Calculated properties

[a hybrid's calculation of manganese's light (HSE06 ΔSCF on r2SCAN+U's structure, scaled to measurement)] rock-salt magnesium sulfide (space group Fm-3m, #225): photon energy of Mn(II) emission = 1.84 eV
[r2SCAN+rVV10] zinc indium sulfide (ZnIn2S4) (space group I-4, #82): shear modulus μ = 21 GPa, modulus of elasticity = 54 GPa
[r²SCAN] ThMg26B54 (space group P6/mmm, #191): density = 3.04 g/cc, E_coh per atom = 4.93 eV atom⁻¹, total density of states (TDOS) at EF = 0.217 per eV per atom
[r2SCAN+rVV10] scrutinyite-type tin dioxide, spin-paired calculation: density = 7.07 g/cc, E_coh per atom = 4.95 eV atom⁻¹ [expt.: SnO2 (cassiterite, P42/mnm): density 6.99 g/cm³ (pure material); SnO2 (tetragonal, P42/mnm): cohesive energy 4.7372 eV per atom (0 K)]
[r2SCAN+rVV10] Ag2Zn11Al3 (space group P-6m2, #187): atomic volume = 15 A^3/atom
[r²SCAN] KIr2P2F (space group I4/mmm, #139): computed Eg = 0.0 eV
[r²SCAN] Ti3Re2C4 (space group R-3m, #166): atomic volume = 11 A^3/atom
[r²SCAN] Sr5NiPd2Zn2 (space group Pnma, #62): K0 = 32 GPa